GeO (P2₁3, no. 198) by DFT (PBEsol) → volume 14.1 Å³ per atom
beta-ZrMo₂O₈, -2.25% [001] uniaxial strain by r2SCAN+rVV10 → volume 12.7 Å³ per atom [expt.: unstrained ZrMo2O8 (C2/c): volume = 13.00 Å³/atom (diffraction)]
HfZn₂ (P6/mmm, no. 191) by TM → volume 16.2 Å³ per atom [expt.: HfZn2 (Fd-3m): volume = 16.34 Å³/atom (diffraction)]
Y4OS3 (Cmmm) by MACE-MPA-0 (machine-learned potential) → volume 19.5 Å³ per atom